Computed values

crystal, space group, functional, volume [Å³/atom], measured
ScH2, Pnma, r2SCAN meta-GGA, 9, ScH2 (Fm-3m): volume 9.12 Å³/atom (diffraction)
RaRu2P2, I4/mmm, r2SCAN meta-GGA, 21, -
NbO2(ClO2), P2_1, r2SCAN+rVV10, 14, -
Ge5Te4I2, C2, vdW-DF-cx, 29, -
Cs2ThBr6, Fm-3m, r2SCAN+rVV10, 38, -
TaH2, Pnma, r2SCAN meta-GGA, 8, -
perovskite InCrO3, -, r2SCAN+U, 11, -
NbReIrGa, F-43m, r2SCAN meta-GGA, 15, -
ordered Mg0.5Zn0.5O2H2, P-3m1, r2SCAN+rVV10, 8, -
Sm2OSeF2, P6_3/m, r2SCAN meta-GGA, 17, -
Hf2GaSb3, P-4m2, r2SCAN+rVV10, 22, -
Ca2H2Br, P-3m1, DFT-LDA, 17, -